Formula; Symmetry; Case; Method; Remark; Result; experimental value
HgBr; I4/mmm; -; PET-OMAD-S+D3(BJ) (machine-learned potential); -; V/N 27.5 Å^3/atom; volume 30.00 Å³/atom (diffraction)
ordered Cd0.8Hg0.2Te; I-4; +2% biaxial strain in the (001) plane, other dimensions held; Stillinger-Weber (force field); -; "strain-induced change in total energy 7.793 meV/atom; mean in-plane normal stress in the tension-positive convention 1.771 GPa"; -
ordered HfSi0.75Ge0.25; P2/m; -; GGA-PBE; -; V/N 18.1 Å^3/atom; -
HfNb2C3; C2/m; C2/m order with 44% unlike pairs; GGA-PBE; -; near-Fermi-level density of states (DOS, window half-width ≈ 0.4 eV) 0.323 states/eV per atom; -
Ni; -; -; r²SCAN; -; "near-Fermi-level density of states (DOS, window half-width ≈ 0.2 eV) 1.267 states/eV per atom; mean Fermi speed 3.455 10⁵ m/s; spin polarization around the Fermi energy -77.59 %; Voigt–Reuss–Hill shear modulus 104.7 GPa; E_VRH 270.3 GPa; elastic constant C11 303.7 GPa"; shear modulus 77 GPa, Young's modulus 210 GPa (298 K), C11 251 GPa (cubic, single crystal, 298 K, adiabatic)
6H-SiC; P63mc; started as P63mc; GGA-PBEsol; -; formation energy -0.27 eV atom⁻¹; formation enthalpy -65.2 kJ/mol (6H, 298 K)
Mg4S3Te; Pm; +1.5% uniaxial strain along [010]; PW91; -; directional harmonic mean hole mass ⟨1/m_h*⟩⁻¹ 0.716 m0; -
SbF3; Pm-3m; -; DFT-LDA; -; V/N 21.0 Å^3/atom; SbF3 (Ama2): volume 16.76 Å³/atom (diffraction)
L12 Cu3Au; -; on the lattice of Co3Au; GGA-PBEsol; -; "elastic constant C44 104.7 GPa; ν_VRH 0.358; v_L (polycrystal) 4.936 km s⁻¹; polycrystalline transverse sound velocity 2.319 km s⁻¹; Debye temperature from elastic constants 338.8 K"; "unstrained Cu3Au (Pm-3m): Debye temperature 284 K; unstrained Cu3Au (fcc, Pm-3m): C44 66.3 GPa (single crystal, ordered)"
ordered Cd0.5Zn3.5NiO5; P3m1; -; PBE+U; -; net spin moment 0.01 μB/atom; -
CuCrS2; R3m; +3% biaxial strain in the (0001) plane; r²SCAN; without LO-TO splitting; ω_max(Γ) 395 cm⁻¹; -
RuSbBr6; P-31m; -; DFT-LDA; doubtful: the smearing may have much effect on the result; "near-Fermi-level density of states (DOS, window half-width ≈ 0.2 eV) 0.868 states/eV per atom; spin polarization around the Fermi energy -33.22 %; maximum local spin moment 0.278 Bohr magnetons"; -
HfSnS4; P-3m1; +1% uniaxial strain along [11-20], other dimensions held; HSE06@PBE; -; calculated E_g^dir 2.552 eV; -
TiPtSe4; P2/m; at 2 GPa; PBE+D3(BJ); -; V/N 19.9 Å^3/atom; -
CsKNiF6; F-43m; -; HSEsol; -; calculated E_g^dir 4.286 eV; -
NbSiC2; P3m1; -; RPBE; -; near-Fermi-level density of states (DOS, window half-width ≈ 0.4 eV) 0.355 states/eV per atom; -